First-principles data

CuAu-ordered Ga2SbAs (P-4m2), +1% biaxial strain in the (001) plane
functional: RPBE+SOC
V/N: 28 Å³/atom

Ga4TeSeS2 (Cm)
functional: r2SCAN
V/N: 24 Å³/atom

Ca3P4 (Fdd2)
functional: PET-OMAD-S+D3(BJ) (machine-learned potential)
V/N: 20 Å³/atom

Ba2ZrPbO6 (P4/mmm), +1.5% uniaxial strain along [001]
functional: PW91
V/N: 16 Å³/atom

Hf2Zr3O10 (I4/mmm), -1% biaxial strain in the (001) plane
functional: PBE
V/N: 11 Å³/atom

LiBeP (P4/nmm)
functional: PBE+D3(BJ)
V/N: 12 Å³/atom
expt.: volume 13.15 Å³/atom (diffraction)

Au3Ge (Fm-3m), at 15 GPa
functional: r2SCAN
V/N: 16 Å³/atom

RbPbI2Br (P4/mmm), at 1 GPa
functional: SCAN
V/N: 45 Å³/atom

AgSn2Sb2 (P-3m1), at 2 GPa
functional: PBEsol
V/N: 24 Å³/atom

L12 Fe3Pt (Pm-3m), -2.4% biaxial strain in the (001) plane
functional: PBEsol
V/N: 12 Å³/atom
expt.: unstrained Fe3Pt (Pm-3m): volume 14.49 Å³/atom (diffraction)

Zr3Co8Al (R3m), -1.2% uniaxial strain along [0001]
functional: PBE
V/N: 13 Å³/atom

HfSiC2 (P3m1)
functional: SevenNet-0 (machine-learned potential)
V/N: 13 Å³/atom